{"compound": "TiSi2Se6", "space_group": "P-31m", "method": "r²SCAN", "crystal density [g/cm^3]": 5.158, "mean nearest-neighbour distance [Å]": 2.466, "unit-cell edge length a [Å]": 6.184, "lattice parameter c [Å]": 5.617, "average nearest-neighbor distance at the 3-coordinate Se site [Å]": 2.492}
{"compound": "BaSrAuZn", "space_group": "R3m", "method": "r²SCAN", "crystal density [g/cm^3]": 5.404, "mean nearest-neighbour distance [Å]": 3.009, "unit-cell edge length a [Å]": 4.609, "lattice parameter c [Å]": 24.41, "average nearest-neighbor distance at the 3-coordinate Au site [Å]": 2.661}
{"compound": "Sn5GeSi4C2", "space_group": "Cm", "method": "r²SCAN", "crystal density [g/cm^3]": 5.091, "mean nearest-neighbour distance [Å]": 2.178, "unit-cell edge length a [Å]": 6.871, "unit-cell edge length b [Å]": 11.77, "lattice parameter c [Å]": 6.869, "angle between the a and c axes of the conventional cell [°]": 109.5}
{"compound": "NaBSiS4", "space_group": "I-4", "method": "r²SCAN", "crystal density [g/cm^3]": 2.244, "mean nearest-neighbour distance [Å]": 2.079, "unit-cell edge length a [Å]": 5.897, "lattice parameter c [Å]": 8.093, "average nearest-neighbor distance at the 4-coordinate Na site [Å]": 2.676}
{"compound": "Hf2RuCu", "space_group": "Fm-3m", "method": "r²SCAN", "crystal density [g/cm^3]": 12.82, "mean nearest-neighbour distance [Å]": 2.800, "unit-cell edge length a [Å]": 6.465, "average nearest-neighbor distance at the 8-coordinate Ru site [Å]": 2.800}
{"compound": "Ta4Nb2MoW5", "space_group": "I4mm", "method": "r²SCAN", "crystal density [g/cm^3]": 15.88, "mean nearest-neighbour distance [Å]": 2.789, "unit-cell edge length a [Å]": 4.562, "lattice parameter c [Å]": 19.34, "Mo–neighbour distance averaged over the 8 closest atoms [Å]": 2.791, "W–neighbour distance averaged over the 8 closest atoms [Å]": 2.793}
{"compound": "Ba2Y2Ag2SeS5", "space_group": "Cm", "method": "r²SCAN", "crystal density [g/cm^3]": 4.972, "mean nearest-neighbour distance [Å]": 2.764, "unit-cell edge length a [Å]": 17.58, "unit-cell edge length b [Å]": 4.091, "lattice parameter c [Å]": 8.656, "angle between the a and c axes of the conventional cell [°]": 103.2}
{"compound": "MgSnO3", "space_group": "Imma", "method": "r²SCAN", "crystal density [g/cm^3]": 5.591, "mean nearest-neighbour distance [Å]": 2.016, "unit-cell edge length a [Å]": 5.582, "unit-cell edge length b [Å]": 7.813, "lattice parameter c [Å]": 5.203, "Mg–neighbour distance averaged over the 5 closest atoms [Å]": 2.125}
{"compound": "Al4NP3", "space_group": "P3m1", "method": "r²SCAN", "crystal density [g/cm^3]": 2.503, "mean nearest-neighbour distance [Å]": 2.182, "unit-cell edge length a [Å]": 3.688, "lattice parameter c [Å]": 12.10, "d_avg (Al site to first-shell neighbours) [Å]": 2.256}
{"compound": "VNbCN", "space_group": "R-3m", "method": "GGA-PBEsol", "crystal density [g/cm^3]": 7.229, "mean nearest-neighbour distance [Å]": 2.100, "unit-cell edge length a [Å]": 3.022, "lattice parameter c [Å]": 29.60, "average nearest-neighbor distance at the 6-coordinate Nb site [Å]": 2.193}
{"compound": "TiFe2Ga", "space_group": "Fm-3m", "method": "GGA-PBEsol", "crystal density [g/cm^3]": 8.008, "mean nearest-neighbour distance [Å]": 2.490, "unit-cell edge length a [Å]": 5.751, "average nearest-neighbor distance at the 8-coordinate Ti site [Å]": 2.490, "experimental value": "a = 5.854 Å (diffraction)"}
{"compound": "In6PSb4As", "space_group": "C2", "method": "r²SCAN", "crystal density [g/cm^3]": 5.497, "mean nearest-neighbour distance [Å]": 2.687, "unit-cell edge length a [Å]": 6.376, "unit-cell edge length b [Å]": 19.06, "lattice parameter c [Å]": 6.373, "angle between the a and c axes of the conventional cell [°]": 90.02}
{"compound": "BaPtAuIn", "space_group": "R3m", "method": "r²SCAN", "crystal density [g/cm^3]": 10.01, "mean nearest-neighbour distance [Å]": 2.901, "unit-cell edge length a [Å]": 4.707, "lattice parameter c [Å]": 16.71, "average nearest-neighbor distance at the 14-coordinate Ba site [Å]": 3.653}
{"compound": "molybdenum dichloride dioxide", "space_group": "Cc", "method": "r2SCAN+rVV10", "crystal density [g/cm^3]": 3.169, "mean nearest-neighbour distance [Å]": 1.949, "unit-cell edge length a [Å]": 14.30, "unit-cell edge length b [Å]": 3.928, "lattice parameter c [Å]": 7.700, "angle between the a and c axes of the conventional cell [°]": 105.5, "experimental value": "MoO2Cl2 (phase not stated): density 3.31 g/cm³ (290 K)"}
{"compound": "Cu2Ga4As2SeS3", "space_group": "C2", "method": "r²SCAN", "crystal density [g/cm^3]": 4.936, "mean nearest-neighbour distance [Å]": 2.341, "unit-cell edge length a [Å]": 5.474, "unit-cell edge length b [Å]": 16.41, "lattice parameter c [Å]": 5.475, "angle between the a and c axes of the conventional cell [°]": 90.19}
{"compound": "Ru2NiAl3", "space_group": "Cmmm", "method": "r²SCAN", "crystal density [g/cm^3]": 7.399, "mean nearest-neighbour distance [Å]": 2.523, "unit-cell edge length a [Å]": 4.106, "unit-cell edge length b [Å]": 12.36, "lattice parameter c [Å]": 3.023, "average nearest-neighbor distance at the 14-coordinate Ni site [Å]": 2.711}